compound	symmetry	system	functional	remark	result	lab value
HfZr2TiO8	#82	V(Ti)⁰, calculated in a cell of 48 atoms	r2SCAN+D3(BJ)-ATM	-	total spin moment ms of the cell 4 Bohr magnetons; largest local spin magnetic moment μ_spin 0.755 Bohr magnetons	-
HfPtSe4	P-3m1	Sn substituting for Pt, 1 in 4	r2SCAN+rVV10	doubtful: the average over energy may be far from the value at the Fermi level itself, and can even change the other way	N(E) within ~0.4 eV of EF 0.048 states/eV per atom	-
Li5In4	P-3m1	-	DFT-LDA	-	volume 18.0 Å³ per atom	-
ordered PbS0.5Se0.5	#166	-	DFT (PBEsol)	-	lattice parameter along the a axis 4.251 Å; lattice parameter c 20.87 Å	-
ordered ZnTe0.75S0.25	#215	Te(Zn)⁰, vs. pure elements, 32 atoms/cell	DFT (PBE)	doubtful: it includes the strain energy of another functional's geometry	defect formation enthalpy ΔHf 2.96 eV	-
In3AlGaAs5	Cm	(010) surface, 8.4 Å film	DFT (PBE)	doubtful: it includes the strain energy of another functional's geometry	surface energy per unit area 0.48 J m-2	-
CoNiPd2Si8	#47	-	DFT-LDA	doubtful: it includes the strain energy of another functional's geometry	E_form -0.41 eV/atom	-
Z-phase NbCrN	-	-	PET-OMAD-S (machine-learned potential)	-	volume 10.9 Å³ per atom	volume 11.36 Å³/atom (diffraction)
Na2ReI6	#148	two-dimensional (2D) nanosheet, layer count 1	rev-vdW-DF2	-	mean nearest-neighbour (NN) spacing 2.840 Å; thickness d from the bottommost to the topmost atom 3.281 Å; lattice parameter along the a axis 7.573 Å	-
Ga2AlP2Sb	-	(11-20)-cut slab, thickness: approx. 8 Å, indexing: ordered cell, substitution: Bi for outermost Sb	DFT (PBEsol)	-	valence band maximum below the vacuum level 4.82 eV	-
GaAlAsSb	#25	Se(Sb), doped with 12.5% selenium	DFT (PBEsol)	-	calculated electronic gap between occupied and empty levels 0.000 eV	-
zirconia(100) surface	#29	d_slab = 5.3 Å	r2SCAN meta-GGA	doubtful: the cells may differ in a second way, such as a distortion that only some of them made, so their differences needn't come from the stated change	surface energy per unit area 1.33 J m-2	ZrO2 (amorphous): mean surface energy 0.7 J/m² (surface enthalpy, derived from calorimetric data)
Ba2SrPbTi4O12	#8	-	DFT (PBE)	-	volume 13.1 Å³ per atom	-
B11 TiCu(100) surface	-	d_slab = 7.8 Å	DFT (PBEsol)	doubtful: it includes the strain energy of another functional's geometry	surface energy per unit area 2.29 J m-2	-
LiNbO3-type manganese titanate	-	-	DFT-LDA	-	largest local spin magnetic moment μ_spin 4.431 Bohr magnetons	ordered moment 3.9 μB (for Mn, at 2 K, by neutron diffraction)
Cu3Sn(100) surface	#59	d_slab = 4.3 Å	DFT (PBE)	-	N(E) within ~0.2 eV of EF 0.441 states/eV per atom	-
Ti2CN	R-3m	(11-20) surface, 7.6 Å film	PET-OMat-S (machine-learned potential)	-	surface energy per unit area 3.04 J m-2	-
Mg4ZnCd3Te8	#160	-	PBE+D4	-	conduction-band effective mass 0.09 m₀	-
Hf2CSi	#31	-	PET-MAD-S 1.6 (machine-learned potential)	-	volume 16.1 Å³ per atom	-
SnGeSeTe	R3m	(11-20) surface, 6.3 Å film	DFT (PBE)	doubtful: it includes the strain energy of another functional's geometry	surface energy per unit area 0.32 J m-2	-
CuAuSn	-	(001)-cut slab, ~13 Å thick ({001} of the parent tetragonal lattice)	PW91	-	vacuum work function 4.53 eV	-
rock-salt lutetium bismuthide(001) surface	-	d_slab = 15.6 Å	DFT (PBE)	-	vacuum work function 3.98 eV	-
PtRu2GaAl2	#65	-	DFT (PBEsol)	-	DOS(EF) 0.223 states/eV per atom	-
Bi2Sb2S3Te3	#8	-	DFT (PBEsol)	-	lowest optical phonon frequency at Γ (imaginary shown as negative) -26.78 1/cm	-